HSE06 run on zircon ScVO4, lead-for-scandium substitution (Pb_Sc), 1 in 6 finished: calculated width of the largest electronic gap close to EF = 1.631 eV, calculated energy separation between the highest filled and lowest empty states = 0.706 eV, total magnetization of the cell = 1 Bohr magnetons, maximum local spin moment = 0.244 Bohr magnetons; vs measured: undoped ScVO4 (I41/amd): optical gap 3.49 eV (77 K, lowest band of the luminescence excitation spectrum)
GFN1-xTB (tight binding) run on ordered Ge1.5Si1.5C2 [Imm2] finished: density of electronic states g(E) within roughly 0.4 eV on either side of the Fermi level = 0.136 states/eV per atom
r²SCAN run on (11-20) Eu2PBr surface [R-3m], 8.4 Å film finished: spin polarisation near the Fermi level = 99.98 %, maximum local spin moment = 6.600 Bohr magnetons
r2SCAN+rVV10 run on Co2Cu2Ni [C2/m] finished: magnetic moment per atom = 0.9 μ_B/atom
HSE06 run on Cd4S3Te [R3m], (11-20) surface, 4.2 Å film finished: calculated bandgap = 3.0 eV
PBEsol run on Ga4AlN2AsP2 [Pm] finished: density of electronic states g(E) within roughly 0.4 eV on either side of the Fermi level = 0.087 states/eV per atom, enthalpy of mixing ΔH_mix from the R3m end members Ga4AlN2P3 and Ga4AlN2As3 = 4.858 meV atom⁻¹
BEEF-vdW run on Ta2Nb2CN [P3m1] (remark: doubtful: it includes the strain energy of another functional's geometry) finished: ΔHf = -0.7 eV per atom
N12-SX run on CrNiF6 [R-3] (remark: doubtful) finished: calculated width of the largest electronic gap close to EF = 2.555 eV
HSE06 run on PdTeSe [P21/m] finished: density of electronic states g(E) within roughly 0.4 eV on either side of the Fermi level = 0.361 states/eV per atom
HSE06 run on Ti3WAl2C2 [P3m1], zirconium-for-titanium substitution (Zr_Ti) (site 2 of 3), 1 in 12 finished: density of electronic states g(E) within roughly 0.4 eV on either side of the Fermi level = 0.274 states/eV per atom
PBEsol run on NaLiMnBr4 [I-4] finished: bulk modulus B0 = 7 GPa
PBEsol run on NbNi4Al5 [P4/mmm] (remark: without LO-TO splitting) finished: highest optical phonon frequency at Γ = 366 cm⁻¹